Q: What does DFT-LDA give for Pt2Te3 [P6_3/mmc]?
A: The V/N is 22.5 Å^3/atom.
In experiments on Pt2Te3 (R-3m), the volume is 23.54 Å³/atom (diffraction).